Simulation summary

Crystal, Space group, Case, Functional, Remark, Result, lab value
FeCo3, C2/m, -, PBE, -, magnetic moment per atom 1.86 μB/atom, -
Ag5In, No. 25, -, PBE, doubtful: it includes the strain energy of another functional's geometry, formation energy 0.02 eV atom⁻¹, -
Mg2GaVP4, I-4, -, r2SCAN, -, formation energy -0.44 eV atom⁻¹, -
SnGeSi4N8, No. 6, "+1% biaxial strain in the (001) plane, other dimensions held", PBE, -, mean nearest-neighbour (NN) spacing 1.777 Å; shortest center-to-vertex distance in the Ge coordination polyhedron 1.882 Å; longest Ge–X distance (X = first-shell neighbor) 1.915 Å, -
Pd3Fe, C2/m, on the lattice of Ni3Fe, LDA, -, DOS near E_F (about ±0.2 eV) 0.974 states/eV per atom; Fermi-surface average of v_F 3.519 10⁵ m/s; DOS spin polarization near E_F -17.05 %; largest single-site spin moment (m_max) 2.706 μB, "unstrained Pd3Fe (ordered, Pm-3m): ordered moment 3.1 μB (for Fe)"
α-SnCN2H5I3, Amm2, -, PBE+D3, -, formation energy -0.47 eV atom⁻¹, -
SrNi2Ag3, No. 191, +0.5% biaxial strain in the (0001) plane, PBEsol, -, relative change in the (0001) interplanar spacing -0.392 %, -
Mg4N, Pm-3m, -, PET-OMat-S (machine-learned potential), -, Hill shear modulus 38.47 GPa; Young's modulus E in the Hill approximation 94.88 GPa; c11 93.10 GPa; c12 42.33 GPa; c44 50.84 GPa, -
dinickel germanide, No. 194, -, revTPSS, doubtful: it includes the strain energy of another functional's geometry, formation energy -0.37 eV atom⁻¹, "Ni2Ge (Pnma): formation enthalpy -110.1 kJ/mol, or -0.3804 eV/atom"
ruthenium diselenide, No. 205, -, HSE06, -, calculated bandgap 1.11 eV, band gap 0.9 eV
In3Al5N8, No. 156, +4.5% uniaxial strain along [0001], PBEsol, -, mean transverse normal strain -0.984 %, -
orthorhombic BaI2, Pnma, +3% biaxial strain in the (001) plane, MACE-MPA-0 (machine-learned potential), -, lowest q = 0 optical phonon frequency ν_opt (minus sign if imaginary) 14.15 1/cm, -
Hf3MoN4, No. 44, on the lattice of Hf3ZrN4, r2SCAN, -, DOS near E_F (about ±0.2 eV) 0.428 states/eV per atom, -
β-LaSc3B4O12, R32, -, revTPSS, -, m_h* (harmonic average over directions) 1.595 m_e, -
aluminum antimonide, -, -, PBEsol, -, average volume per atom 29.6 Å³/atom, volume 28.86 Å³/atom (diffraction)
Hf3ZrO8, P-42m, -1.2% biaxial strain in the (001) plane, PET-MAD-S 1.6+D3(BJ) (machine-learned potential), -, lowest q = 0 optical phonon frequency ν_opt (minus sign if imaginary) 79.23 1/cm, -